At the HSE06 level, Cd3Sn2SeTe4 [I4mm] (on the lattice of Pb3Sn2SeTe4) shows a theoretical band gap of 0.0 eV.

At the r2SCAN level, B2Ga2Al3As7 [R3m] (remark: without LO-TO splitting) shows a top zone-centre optical mode of 634 cm⁻¹.

According to LDA, Mg2PbSe4 [I-42m] has a Voigt–Reuss–Hill shear modulus of 12.35 GPa, a Hill-averaged Young's modulus of 31.89 GPa, a C11 of 29.16 GPa, a C12 of 17.83 GPa and a C13 of 26.51 GPa.

According to HSE06, SrCaAl2 [Amm2] has a lowest optical-branch frequency at the BZ center (negative for an imaginary mode) of 119.5 cm⁻¹.

At the r²SCAN+D3(BJ) level, KTlInTaSe4 [I222] (remark: doubtful) shows a directional harmonic mean hole mass ⟨1/mh*⟩⁻¹ of 0.903 m₀.

According to r2SCAN, MgCd2Zn2O5 [R3m] has a volume of 13 A^3/atom.

According to PBEsol, CsBaSb [P4/nmm] has a C13 of 10.30 GPa, a C33 of 23.63 GPa, a C44 of 2.90 GPa, a Poisson's ratio (Hill) of 0.325, a longitudinal wave speed cL in a polycrystal of 2.121 km/s and a transverse elastic wave velocity in the polycrystal of 1.081 km/s.

According to PET-OMat-S (machine-learned potential), Ti4AsSiN2 [P-6m2] has a ΔEf of -1.3 eV atom⁻¹.

According to PET-OMAD-S (machine-learned potential), TaZrSi [Fmmm] has a ΔEf of -0.7 eV atom⁻¹.

At the WC level, NaAsS2 [Pm] shows a theoretical minimum vertical band gap of 0.590 eV. Experimentally, NaAsS2 (P21/c) has a band gap of 2.23 eV.

At the PET-OMat-S (machine-learned potential) level, Ti2RhPtPb2 [P-6m2] shows a volume of 19 A^3/atom.

At the r²SCAN+D4 level, Rb3SbF6 [R3] (remark: doubtful) shows a directional harmonic mean hole mass ⟨1/mh*⟩⁻¹ of 8.849 m₀.